Calculated properties

crystal	space group	system	theory	remark	result	lab value
monoclinic AlGaV2O8	Cm	-	DFT (PBEsol)	-	G_H 71.37 GPa; VRH Young's modulus 187.1 GPa; maximum zone-centre vibrational frequency of the computational cell 953.1 cm^-1; formation energy referenced to the C2/m phases of AlVO4 and GaVO4 5.018 meV per atom; Hill-averaged Poisson ratio 0.310; polycrystalline longitudinal sound velocity 7.940 km/s	-
tetragonal Nb3In	P4/mmm	-	r2SCAN meta-GGA	-	300 K lattice-scattering resistivity in the basal plane 24.90 micro-ohm cm; phonon-limited electrical resistivity ρ_c at 300 K 45.88 micro-ohm cm; λ_e-ph 0.375; mean free path l_e of conduction electrons at 300 K 5.785 nm	-
GaAlP2	C2/m	at 0.5 GPa	r2SCAN meta-GGA	-	a-axis lattice constant 13.07 Å; b-axis lattice constant 3.845 Å; cell length c 6.657 Å; D_calc 3.197 g/cc; avg. NN distance r_NN 2.296 Å; minimum first-shell coordination distance d_min of Ga 2.384 Å	-
monoclinic BaSnS3	C2/m	-	HSE06 hybrid DFT	-	calculated band gap E_g 1.63 eV	-
tetragonal FeCo2AlC	P4/mmm	-	PBEsol+SOC	-	calculated band gap E_g 0.00 eV	-
Co4P4SeS3	R3	-1.2% biaxial strain in the (10-10) plane	GW (G0W0 from r²SCAN)	-	calculated min. direct gap 1.989 eV	-
trigonal InSiTe3	P-31m	-	vdW-DF2	without LO-TO splitting	top zone-centre optical mode 427 cm^-1	-
orthorhombic TiAuZnAl	Pmmm	-	HSE06 hybrid DFT	-	calculated band gap E_g 0.00 eV	-
hexagonal Zr3PtAl3Si2	P-62m	-	DFT (PBEsol)	doubtful	ρ(300 K) 189.5 micro-ohm cm	-
tetragonal Be2CuScTe4	I-42m	-	r2SCAN meta-GGA	-	mean atomic volume 26.4 Å³ per atom	-
Al2O3	R3m	-	PET-OMat-S (machine-learned potential)	-	mean atomic volume 9.3 Å³ per atom	Al2O3 (R-3c): volume = 8.47 Å³/atom (diffraction)
L10 CoPt	P4/mmm	+2% uniaxial strain along [001]	revTPSS	-	magnetization M 1.14 μB per atom	unstrained CoPt (P4/mmm): net moment = 1.2 μB/atom
InVO4-I	-	-	HSE06 hybrid DFT	-	calculated band gap E_g 4.53 eV	-
Ca2Mg3Pd2	C2/m	-	PET-OMat-S (machine-learned potential)	-	mean atomic volume 23.2 Å³ per atom	-
Be2ZnCdSe4	I-4	-	DFT (PBEsol)	-	polycrystalline longitudinal sound velocity 4.657 km/s; polycrystalline transverse sound velocity 2.539 km/s; Debye temperature from elastic wave velocities 307.9 K	-
WP2	Cmc21	+1% biaxial strain in the (001) plane	HSE06 hybrid DFT	-	electronic DOS in a window of about ±0.2 eV centered on the Fermi energy 0.148 states/eV per atom; strain energy E_s 3.995 meV per atom; ⟨σ_∥⟩ (tension positive) 4.365 GPa	-
cubic MgHfIrAl	F-43m	cell parameters taken from MgHfIrGa	DFT (PBEsol)	-	minimum optical phonon frequency ω_min at the Γ point (imaginary modes negative) 114.1 cm^-1	-
tetragonal LaTaGe	P4/nmm	cell parameters taken from LaZrGe	DFT (PBEsol)	-	(ρλ)_c 40.84 10⁻¹⁶ Ω m²	-
tetragonal ordered GaP0.75Sb0.25	I-42m	-	HISS	-	calculated band gap E_g 1.92 eV	-
Nb5Ni	P4/mmm	-	DFT (PBEsol)	-	mean atomic volume 16.4 Å³ per atom	Nb5Ni (Fd-3m): volume = 16.44 Å³/atom (diffraction)
orthorhombic Cd2SnO4	Pbam	-	GW (G0W0 from r²SCAN)	-	calculated min. direct gap 1.756 eV	-
tetragonal Ga3Al4As7	I-4m2	-	DFT (PBEsol)	doubtful	average electronic part of the relative permittivity 11.11; average κ_L at 300 K 29.45 W/m·K; phonon thermal conductivity perpendicular to the c-axis at 300 K 34.23 W/m·K; lattice thermal conductivity (κ_xx + κ_yy + κ_zz)/3 at 300 K with one isotope per element 29.72 W/m·K; mean long-wavelength refractive index 3.333	-
monoclinic Sn2PbSi5	Cm	-	DFT (PBEsol)	without LO-TO splitting	top zone-centre optical mode 477 cm^-1	-
tetragonal InBi	P4/nmm	[100], [001] shear strain component = +1.5%	HSE06 hybrid DFT	-	calculated band gap E_g 0.00 eV	-
monoclinic Ba2La2O2Se2S	C2/m	-	DFT (PBEsol)	doubtful	harmonic average of the effective mass of holes over crystal directions 1.335 m_0	-
rhombohedral CsBrF2	R-3m	(0001)-plane biaxial strain: +1.5%, cell clamped out of plane	vdW-DF-C09	-	strain energy E_s 1.419 meV per atom; ⟨σ_∥⟩ (tension positive) 0.672 GPa	-
orthorhombic HfYB4	Pmmm	-	SevenNet-l3i5 (machine-learned potential)	without LO-TO splitting	top zone-centre optical mode 822 cm^-1	-
monoclinic Mg3Cu6Al2Ga	C2/m	-	r2SCAN meta-GGA	-	electronic DOS in a window of about ±0.4 eV centered on the Fermi energy 0.232 states/eV per atom; G_H 49.73 GPa; VRH Young's modulus 128.3 GPa; maximum zone-centre vibrational frequency of the computational cell 330.5 cm^-1; formation energy referenced to the P4/mmm phases of MgCu2Ga and MgCu2Al 5.587 meV per atom; Hill-averaged Poisson ratio 0.290	-
tetragonal AgAlSnS4	I-4	(001) in-plane biaxial strain of -0.8%	r2SCAN meta-GGA	-	strain energy E_s 0.300 meV per atom; ⟨σ_∥⟩ (tension positive) -0.250 GPa	-
tetragonal FeCu2Ga4	I4/mmm	(100) in-plane biaxial strain of -1%	SG4	-	mean atomic volume 13.6 Å³ per atom	-
orthorhombic Li6BiSb	Pmmn	2/2 SL	MVS	-	harmonic average of the effective mass of holes over crystal directions 0.328 m_0	-
Ca4PbTe5	I4/mmm	+1.8% shear strain between [100] and [001]	PET-OMAD-S (machine-learned potential)	-	minimum optical phonon frequency ω_min at the Γ point (imaginary modes negative) 26.03 cm^-1	-